DFT results

tetragonal WMoSrBaO8 (I-4m2) by LDA+U → Debye temperature (elastic) 246.1 K
monoclinic Mo3S2SeTe3 (Cm), at 2 GPa by r2SCAN+D3(BJ) → length of lattice vector a 13.16 angstrom, cell length b 3.356 angstrom, c-axis length 10.56 angstrom, ρ 7.104 g cm⁻³, mean nearest-neighbour distance 2.508 angstrom, shortest bond length from Mo to its first coordination sphere 2.385 angstrom
rhombohedral Sc4Ba3O9 (R-3) by DD-r2SCANH+SOC → computed lowest direct bandgap 6.182 eV
trigonal Na3HF2 (P-3m1) by MS0 → electron effective mass 0.56 m_e
rhombohedral Zn5Mg2Se7 (R3m) by PBEsol → computed energy gap 1.41 eV
hexagonal HgLaSi (P6_3/mmc) by LDA → mean density of states in a window of roughly ±0.2 eV centred on E_F 0.667 states/eV per atom
trigonal Ba3STe2 (P-3m1) by PET-OMAD-S (machine-learned potential) → stiffness matrix element C44 27.54 GPa, isotropic Poisson ratio (VRH) 0.267, longitudinal sound velocity v_l (polycrystalline) 3.414 km s⁻¹, polycrystalline transverse sound velocity 1.925 km s⁻¹, Debye temperature (elastic) 189.2 K
MoCu4 (I4/m) by PBEsol → phonon resistivity ρ_ph perpendicular to c at T = 300 K 49.40 μΩ cm, c-axis electron-phonon resistivity at 300 K 35.59 μΩ cm, electron-phonon coupling constant λ 0.333, mean free path l_e of conduction electrons at 300 K 3.072 nm
trigonal ThK2I6 (P-31m) by rev-vdW-DF2 → volume per atom 47.9 Å³ per atom
YBiO2I2 (P4mm), +2% biaxial strain in the (001) plane by rVV10 → computed energy gap 1.56 eV
tetragonal ZnSc2Nb3 (P4/mmm) by HSE06 → volume per atom 18.8 Å³ per atom
MgScZn2 (Fm-3m) by HSEsol → mean density of states in a window of roughly ±0.2 eV centred on E_F 0.299 states/eV per atom, average Fermi velocity 8.623 10⁵ m/s
Al2B6N5P3 (P3m1) by PBE0 → computed lowest direct bandgap 2.639 eV
CuSn2 (Pnnm), on the lattice of AuSn2 by PBEsol → computed energy gap 0.00 eV
rhombohedral ZnMgSeTe (R3m) by PBEsol+D3(BJ) → harmonic average of the effective mass of holes over crystal directions 0.254 m_e
tetragonal V2WNbGe2 (P4mm) by PET-MAD-S 1.6 (machine-learned potential) (remark: doubtful: the cell is unstable against strain in DFT) → stiffness matrix element C44 84.03 GPa, isotropic Poisson ratio (VRH) 0.387
trigonal Sr3As2 (P-3m1), on the lattice of Ca3As2 by PBEsol (remark: doubtful) → static dielectric constant ε_0 14.4
TaIrSn (F-43m) by PBEsol → static dielectric constant ε_0 26.8
orthorhombic Ta2LiRbO6 (Pmm2) by PET-MAD-S 1.6 (machine-learned potential) → Voigt–Reuss–Hill shear modulus 83.92 GPa, VRH Young's modulus 211.0 GPa, isotropic Poisson ratio (VRH) 0.257, longitudinal sound velocity v_l (polycrystalline) 6.011 km s⁻¹, polycrystalline transverse sound velocity 3.436 km s⁻¹, Debye temperature (elastic) 485.2 K
rhombohedral Ga4NP2As (R3m), at 6 GPa by PBEsol → lowest optical phonon frequency at Γ (imaginary shown as negative) 50.23 cm^-1
monoclinic Tl2LaAcSe4 (P2/m) by HSE12s → bulk elastic modulus 36 GPa
cubic CuRuRhTa (F-43m) by r2SCAN → mean density of states in a window of roughly ±0.2 eV centred on E_F 1.047 states/eV per atom, average Fermi velocity 2.763 10⁵ m/s
tetragonal FeO (P4_2/mmc), on the lattice of CuO by CHGNet 0.3.0 (machine-learned potential) → lowest optical phonon frequency at Γ (imaginary shown as negative) 78.84 cm^-1
rhombohedral InSb (R-3m) by HISS → volume per atom 27.6 Å³ per atom [experiment: InSb (F-43m): volume 34.12 Å³/atom (diffraction)]